Simulation summary

compound  symmetry  system  experiment  functional  atomic volume [Å³/atom]
WTi3Si8  #8  -  -  DFT-PBE  14.3
Ta3CN2  #46  -  -  PET-OMat-S (machine-learned potential)  11.8
TaP  P-6m2  -  -  DFT-PBEsol  15.5
Sn2Sr  #212  -  -  DFT-PBE  35.5
aluminum tantalate (AlTaO4)  #109  -  AlTaO4 (C2/m): volume = 11.73 Å³/atom (diffraction)  MACE-MPA-0 (machine-learned potential)  10.6
Bi4Mn2AlCa  #25  -  -  DFT-PBEsol  24.7
SnInAu2  #123  -  -  DFT-PBEsol  20.7
Si5CGe4  I-4m2  -1% biaxial strain in the (001) plane  -  GFN1-xTB (tight binding)  19.9